crystal	space group	case	method	remark	result	experiment
Ni8Sn	I4/mmm	-3% (001) biaxial strain	PBEsol	-	electronic density of states near the Fermi level (within about 0.2 eV) 1.442 states/eV per atom; degree of spin polarisation around EF -47.69 %; largest atomic spin magnetic moment 0.328 μ_B; strain energy Es 17.76 meV/atom; mean in-plane stress (negative in compression) -9.078 GPa	-
AgH4MoNO4	I-4	-	HSE06+D3	-	crystallographic density Dx 3.165 g/cc; nearest-neighbor distance averaged over all atoms 1.492 Å; lattice parameter c 5.978 Å; average first-shell bond length around the O site 1.764 Å	-
Zr4Cr	R-3m	-	MACE-MPA-0 (machine-learned potential)	-	Hill shear modulus 26.64 GPa; Hill-averaged Young's modulus 72.83 GPa; single-crystal elastic constant C11 127.9 GPa; single-crystal elastic constant C12 81.44 GPa; single-crystal elastic constant C13 66.16 GPa; single-crystal elastic constant C33 137.6 GPa	-
SnCu	R-3m	-	r²SCAN	-	volume per atom 18.6 Å3/atom	SnCu (P63/mmc): volume 19.33 Å³/atom (diffraction)
Zr4NiPd	I422	-	HSE06	-	volume per atom 19.2 Å3/atom	-
Y2AlN	C2/m	-	r²SCAN	-	volume per atom 20.2 Å3/atom	-
InBiS2	R3m	-	LDA	doubtful	effective mass of electrons 0.24 m0	-
SnZnS2	R-3m	-	MACE-MPA-0 (machine-learned potential)	-	single-crystal elastic constant C44 28.75 GPa; Poisson's ratio from the Hill-averaged bulk and shear moduli 0.414; longitudinal wave velocity of the polycrystalline aggregate 4.131 km s⁻¹; aggregate shear-wave velocity VS 1.586 km s⁻¹; θD from elastic constants 195.5 K	-
PdAl2	Fm-3m	-	PET-MAD-S 1.6 (machine-learned potential)	without LO-TO splitting	maximum zone-center phonon frequency (no LO-TO splitting) 273 cm^-1	-
Al4CO4	Cmc21	+1.5% uniaxial strain along [001]	r²SCAN	-	min. optical phonon freq. at Γ (imag. as negative) 159.1 cm^-1	-
TiAuNiAl	F-43m	-	MACE-MPA-0 (machine-learned potential)	without LO-TO splitting	maximum zone-center phonon frequency (no LO-TO splitting) 247 cm^-1	-
Y2AgP2O	C2/m	-	PBEsol	-	volume per atom 17.9 Å3/atom	-
ordered LaIn0.5Ga1.5Al2	Amm2	-	MACE-MPA-0 (machine-learned potential)	-	min. optical phonon freq. at Γ (imag. as negative) 57.47 cm^-1	-
delafossite LaCuO2	R-3m	+2.4% biaxial strain parallel to (0001), zero out-of-plane strain	PBEsol	without LO-TO splitting	maximum zone-center phonon frequency (no LO-TO splitting) 624 cm^-1	unstrained LaCuO2 (3-layer polytype, R-3m): highest zone-centre phonon 652 cm⁻¹ (powder, Raman)
CeFeGe3	I4mm	-	PET-OMat-S (machine-learned potential)	-	volume per atom 18.3 Å3/atom	-
Sr2LuWO6	C2/m	-	r²SCAN	-	cell length a 9.938 Å; b 5.764 Å; lattice parameter c 5.809 Å; crystallographic density Dx 7.701 g/cc; nearest-neighbor distance averaged over all atoms 2.099 Å; lattice angle β of the conventional cell 125.3 degrees	-
α-NaAlO2	R-3m	-	PET-MAD-S 1.6 (machine-learned potential)	-	volume per atom 9.3 Å3/atom	-
ordered BeSiP1.5Sb0.5	C2	-	PET-OMat-S (machine-learned potential)	-	bulk modulus K 79 GPa	-
ordered Mg0.25Cd0.25Zn0.5S	P-42m	-1% (001) biaxial strain	DD-r2SCANH	-	calculated band gap 3.81 eV	-
ordered In0.2Ga0.8P	R3m	-	HSE06	-	calculated band gap 1.98 eV	-
ordered Ba0.5Ca0.5PAs	P-1	-	MACE-MPA-0 (machine-learned potential)	-	Hill shear modulus 17.60 GPa; Hill-averaged Young's modulus 46.26 GPa; frequency of the highest optical mode at Γ in the computed cell 310.4 cm^-1; BaPAs–CaPAs mixing energy (P21/m endmembers as reference) 39.29 meV/atom; Poisson's ratio from the Hill-averaged bulk and shear moduli 0.314; longitudinal wave velocity of the polycrystalline aggregate 3.924 km s⁻¹	-
ordered MgS0.5Te0.5	R3m	-	HSE06	doubtful: it includes the strain energy of another functional's geometry	ΔEf -1.22 eV/atom	-
Y3Au2	Cmmm	-	PET-OMAD-S (machine-learned potential)	-	ΔEf -0.67 eV/atom	-
VCuAu2	I-4m2	-	HSE12s	not the ground state	electronic density of states near the Fermi level (within about 0.2 eV) 0.394 states/eV per atom; degree of spin polarisation around EF 25.08 %; largest atomic spin magnetic moment 2.951 μ_B	-
SbVO4	I4_1/amd	-	r²SCAN	doubtful	effective mass of electrons 0.82 m0	-
CaAl2B2O7	R32	under 2 GPa	PBEsol	-	calculated band gap 4.85 eV	-
D022 TaAl3	I4/mmm	+1% biaxial strain in the (001) plane	HSE06	-	calculated band gap 0.00 eV	unstrained TaAl3 (I4/mmm): band gap 0 eV (metallic, no gap)
orthorhombic tridymite (silica)	C222_1	uniaxial [001] strain of -2%	HSE06	-	maximum first-shell bond length around oxygen 1.611 Å	-
La4CuIn3	Pmm2	uniaxial [010] strain of +1%	HSE06	-	electronic density of states near the Fermi level (within about 0.2 eV) 0.692 states/eV per atom; strain energy Es 0.367 meV/atom; uniaxial stress (+ tensile, − compressive) 0.287 GPa	-
LiTaRuGe	F-43m	-	PBEsol	-	single-crystal elastic constant C44 126.3 GPa; Poisson's ratio from the Hill-averaged bulk and shear moduli 0.302; longitudinal wave velocity of the polycrystalline aggregate 5.318 km s⁻¹; aggregate shear-wave velocity VS 2.834 km s⁻¹; θD from elastic constants 392.7 K	-
Zn4InGaO7	P63/mmc	+3% uniaxial strain along [1-100], other dimensions held	PBEsol	without LO-TO splitting	maximum zone-center phonon frequency (no LO-TO splitting) 595 cm^-1	-
AcSCl	F-43m	+1% (111) biaxial strain	r2SCAN+D4	-	min. optical phonon freq. at Γ (imag. as negative) 150.1 cm^-1; average electronic part of the relative permittivity 4.331; orientationally averaged refractive index in the long-wavelength limit 2.081; optical anisotropy Δn (ne − no) 0.001	-